CoZnTe2 [P3m1, trigonal] (biaxially strained by -0.75% in the (11-20) plane) was studied in MACE-MPA-0 (machine-learned potential), where its volume equals 27 Å³ per atom.
Within rSCAN, Li6NBr3 [Fm-3m, cubic] (under an applied pressure of 8 GPa) is found to have a volume of 15 Å³ per atom. Experimentally, Li6NBr3 (Fm-3m) at ambient pressure has a volume of 17.59 Å³/atom (diffraction).